{"compound": "Zn2SSe", "space_group": "P3m1", "method": "DFT (PBEsol)", "mean atomic volume [Å^3/atom]": 20.7}
{"compound": "t-Se", "system": "P = 1 GPa", "method": "PBE+D3(BJ)", "mean atomic volume [Å^3/atom]": 23.3, "observed": "Se (P3221) at ambient pressure: volume 27.10 Å³/atom (diffraction)"}